DFT results

| formula | space group | system | measured | functional | remark | computed energy gap [eV] |
|---|---|---|---|---|---|---|
| tetragonal BaZnPH | P4/nmm | - | - | DD-r2SCANH with spin-orbit coupling | - | 1.35 |
| tetragonal Na2RaAs2 | I4/mmm | - | - | HSE06 | - | 0.27 |
| GdPdZnGa3 | Cmcm | - | - | r2SCAN+rVV10 | - | 0.00 |
| tetragonal Ba2CoF6 | I4/mmm | - | - | r2SCAN+U | - | 3.83 |
| B2 strontium telluride | - | - | SrTe (Fm-3m): smallest direct gap = 3.6 eV (optical spectroscopy) | HSE06 | - | 1.06 |
| trigonal Zr6O | P-31m | - | - | r2SCAN | - | 0.00 |
| orthorhombic K3Cu2O4 | Cmcm | - | - | r2SCAN | - | 0.39 |
| tetragonal TaPO2N2 | P4_322 | - | - | r2SCAN+rVV10 | - | 2.68 |
| triclinic Hg3CrO6 | P-1 | - | - | r2SCAN+rVV10 | - | 1.38 |
| NiTiSiO5 | Cc | - | - | r2SCAN+U | - | 3.28 |
| pyrochlore Lu2V2O7 | - | - | - | r2SCAN+U+rVV10 | - | 0.55 |
| KAcSn2O6 | P4/mmm | - | - | r2SCAN+rVV10 | - | 2.07 |
| tetragonal LiLaO2 | I4_1/amd | - | - | HSE06 | - | 4.37 |
| tetragonal Mg6Ti8Nb4N17 | I4_1/a | no spin | - | r2SCAN | - | 0.00 |
| cubic RbAuTe | P2_13 | - | - | HSE06 | - | 1.20 |
| KLiGeF6 | P-31c | - | - | HSEsol | - | 9.00 |
| tetragonal Ti7AlH2 | P4/mmm | - | - | r2SCAN | - | 0.00 |
| cubic rubidium hexabromotellurate | - | - | band gap = 2.19 eV (experimental optical value tabulated in a review) | HSE06 | - | 2.54 |
| dittmarite-type KMgPO4·H2O | - | - | - | DD-r2SCANH | - | 9.58 |
| Sr2SnS4 | Ama2 | - | - | HSE06 | - | 3.61 |
| NaCoO2 | Pna21 | - | - | r2SCAN+U | - | 1.56 |
| cubic TbIn6Al | Fm-3m | - | - | r2SCAN | 4f levels left out | 0.00 |
| rhombohedral CsK2Ag3Sb2 | R-3m | - | - | HSE06 | - | 1.71 |
| monoclinic PtRuTe4 | P2/m | - | - | HSE06 | - | 0.00 |
| cubic ThRu2Sn | Fm-3m | - | - | r2SCAN | - | 0.00 |
| monoclinic P2TeO7 | Cc | - | - | r2SCAN | - | 4.51 |
| tetragonal ThPtSi | I4_1md | - | - | r2SCAN | - | 0.00 |
| hexagonal tricobalt tetroxide (Co3O4) | P6_3mc | - | - | r2SCAN | - | 0.75 |
| Ag3PS3 | R3 | - | - | r2SCANh | - | 2.45 |
| rock-salt barium oxide | - | - | band gap = 4.0 eV (rocksalt) | evGW0 | - | 3.95 |
| monoclinic NaLiFe2O4 | Cm | - | - | r2SCAN+U | - | 1.75 |
| rhombohedral NiPtF6 | R-3 | - | - | PBE | - | 1.07 |